HISS+SOC run on Cu2CdSnSTe3 in Cm, at 1 GPa finished: calculated band gap = 1.09 eV
GLLB-SC run on magnesium oxide, [110] axis strained uniaxially by +1.6% finished: calculated band gap = 8.10 eV [measured: unstrained MgO (rock salt, Fm-3m): band gap 7.83 eV]
DSH run on H2Ba2SOI2 in Cm finished: calculated band gap = 5.41 eV
evGW0@PBEsol run on tetragonal MgZnGeS₄ in I-4 finished: calculated band gap = 3.96 eV
DFT (r2SCAN) run on CuAl2Se3Cl in Cm finished: calculated band gap = 1.70 eV
DFT (r2SCAN) run on rhombohedral AgHg₂Ga in R3m finished: calculated band gap = 0.00 eV
DFT (r2SCAN) run on orthorhombic SrRuNi in Imma finished: calculated band gap = 0.00 eV
DFT (LDA) run on rhombohedral Sr₂SeTe in R-3m finished: calculated band gap = 1.68 eV